AgInTe₂ (I4̄2d, tetragonal), uniaxial strain ∥ [110]: +2.25% by MS-PBEl => volume 34.3 Å³ per atom; vs experiment: unstrained AgInTe2 (I-42d): volume 33.02 Å³/atom (diffraction)
In₄N₂PAs (Pm, monoclinic), shear strain of +4.5% between the [010] and [001] directions by PBEsol => lowest Γ-point phonon frequency excluding acoustic modes (imaginary reported as negative) 37.67 cm-1
BaPt2Zn2 (I4/mmm), at 3 GPa by r²SCAN => volume 20.3 Å³ per atom
NaO₃ (P2₁, monoclinic), uniaxial strain ∥ [001]: -1% by r²SCAN => D(E) averaged from about 0.2 eV below to about 0.2 eV above E_F 1.145 states/eV per atom, strain-induced change in total energy 0.078 meV atom⁻¹, uniaxial normal stress (compression negative) -0.099 GPa
Rb3NbSe4 (I-43m) by r²SCAN => reciprocal of the direction-averaged inverse hole effective mass 1.278 mₑ
ZrTe (Fm3̄m, cubic) by RPA@r2SCAN => ΔH_f -0.65 eV atom⁻¹
MgPtO₃ (R3c, rhombohedral) by HSE06 => ΔH_f -1.42 eV atom⁻¹
Zr₂SnPtSe₄Te₄ (Cm, monoclinic) by r2SCAN+D3(BJ) => ΔH_f -0.78 eV atom⁻¹